First-principles data

r2SCAN gives VNi14Ge in P4/mmm (remark: doubtful) a lattice constant a of 4.967 Å and a lattice constant c of 6.976 Å.
r2SCAN+D3(BJ) predicts that BiTe2Cl4 in P-1 has a volume of 32.4 Å³ per atom.
PBEsol predicts that the (001) surface of MoSi2O6 in C2/c (d_slab = 9.7 Å) has a calculated band gap of 0.27 eV.
PBEsol gives a substitutional Pb impurity at the Al site in AlZnSiN3 in P1 (1-in-6 replacement) (remark: doubtful: it relaxed to a cell whose proportions differ from the given one's by over 8%) a substitution energy of 6.61 eV.
HISS gives the (10-10) surface of CoFeSi in P-62m (d_slab = 5.1 Å) (remark: doubtful) a work function of 4.41 eV.
r2SCAN predicts that Ni9Ga2As in P4/mmm has a lattice constant a of 3.534 Å and a lattice constant c of 10.65 Å.
PBEsol gives a substitutional Mo impurity at the La site in T′-phase lanthanum copper oxide (1-in-10 replacement) a substitution energy of 4.40 eV.
PBEsol gives Co substituting for Ni in Ru3NiAl4 in Pmmm (1 in 4) a density of states within about 0.4 eV of the Fermi level of 0.631 states/eV per atom.
optB88-vdW gives the (001) surface of Ga4Rh in P-42_1c (d_slab = 13.0 Å) a work function of 4.53 eV.
r2SCAN predicts that Ag4TiSc in P4/mmm has a density of states within about 0.4 eV of the Fermi level of 0.421 states/eV per atom, a spin polarisation near the Fermi level of 11.79 % and a largest spin moment on one atom of 0.769 μB.
r2SCAN predicts that a neutral Al vacancy (site 2 of 2) in Ga4Al2N3P3 in P2 (24-atom cell) (remark: doubtful) has a net spin moment of the cell of 0.258 μB and a largest spin moment on one atom of 0.037 μB.
HISS predicts that a substitutional F impurity at the O site (site 3 of 3) in RuLaBa2O6 in P-1 (1-in-24 replacement) (remark: not the ground state; doubtful) has a calculated widest gap near the Fermi level of 2.045 eV.
r2SCAN gives AlAuCaSr in Amm2 a volume of 29.3 Å³ per atom.
PBEsol gives a substitutional I impurity at the Te site in NaCl-type indium(II) telluride (1-in-16 replacement) (remark: doubtful) a substitution energy of 0.01 eV.
WC predicts that the (101) surface of NbRh5In4 in P4/mmm (11.9 Å film) has a density of states within about 0.2 eV of the Fermi level of 0.584 states/eV per atom.
DD-RSH-CAM predicts that a substitutional vanadium impurity at the Pt site in PtSnZr2S8 in P-3m1 (1-in-4 replacement) (remark: doubtful) has a calculated widest gap near the Fermi level of 0.578 eV.
r2SCAN predicts that Fe substituting for Ir (next to 10 Ir and 2 Mn) in MnIr8 in I4/mmm (1 in 24) (remark: doubtful) has a net spin moment of the cell of 7.676 μB.
LDA predicts that a film with its surfaces parallel to the (101) planes of PtTe (t ≈ 14 Å, outermost Te atoms replaced with O) (remark: doubtful) has a work function of 5.69 eV.
HSE12s gives a substitutional Sn impurity at the Nb site in W3Nb in P4_2/mmc (1-in-8 replacement) a density of states within about 0.4 eV of the Fermi level of 0.466 states/eV per atom.
EAM (force field) predicts that the (10-10) surface of AgPt2 in P-3m1 (d_slab = 11.9 Å) has a surface energy of 2.03 J/m².
r2SCAN predicts that a film with its surfaces parallel to the (11-20) planes of VTa2C2 (roughly 9 angstroms thick, using the ordered phase's crystallographic axes, outermost tantalum atoms replaced by titanium) has a density of states within about 0.2 eV of the Fermi level of 0.406 states/eV per atom.
DSH predicts that a substitutional Ir impurity at the Rh site in RhYSr3O6 in R-3c (1-in-4 replacement) has a calculated widest gap near the Fermi level of 5.236 eV and a calculated gap between filled and empty levels of 5.236 eV.
rev-vdW-DF2 predicts that rhombohedral chromic chloride has a magnetic moment of 0.75 μB per atom. Experiment gives it a saturation moment per atom of 0.75 μB (rhombohedral low-temperature phase, in a saturating field, 2 K, magnetization).
HSE06 gives a neutral Mg-on-Cd antisite (site 1 of 2) in MgCdS2 in P3m1 (32-atom cell, from the pure elements) a formation energy of -1.64 eV.
HSE12 predicts that a two-dimensional crystal of molybdenum(IV) telluride (MoTe2) in P-6m2 (1L) has a calculated smallest direct gap of 1.627 eV and a hole mass (harmonic mean over directions) of 0.530 m_e. As measured, bulk MoTe2 (P63/mmc) has a smallest direct gap of 1.03 eV (room-temperature photoluminescence).
r2SCAN gives a neutral missing W atom in WZr3C4 in R-3m (supercell size: 32 atoms) a density of states within about 0.4 eV of the Fermi level of 0.240 states/eV per atom.
r2SCAN gives a film with its surfaces parallel to the (110) planes of Co5Ir4 (~11 Å thick ({100} of the parent cubic lattice)) a density of states within about 0.2 eV of the Fermi level of 1.103 states/eV per atom, a spin polarisation near the Fermi level of -24.52 % and a largest spin moment on one atom of 2.107 μB.
WC predicts that Bi2SrO6 in P-31m has a calculated widest gap near the Fermi level of 1.450 eV and a calculated gap between filled and empty levels of 1.450 eV. Measurements on it find an optical gap of 2.0 eV (diffuse reflectance).
RS-DDH gives a substitutional Ge impurity at the Bi site in BiCaS2Cl in C2/m (1-in-6 replacement) (remark: doubtful) a calculated widest gap near the Fermi level of 1.648 eV.
PBEsol+U gives CrLaCl5F in I4mm (remark: doubtful: the cell and its end members may not have kept one structure) an energy of mixing from LaCrF6 and LaCrCl6 in the Fm-3m structure of -4.503 meV/atom.
optB88-vdW predicts that Ta4Cu3 in P6/mmm has a density of states within about 0.4 eV of the Fermi level of 0.806 states/eV per atom.
r2SCAN+SOC gives Li substituting for Ga in Ba3Ga2Al3 in P63/mmc (1 in 8) a density of states within about 0.4 eV of the Fermi level of 0.435 states/eV per atom.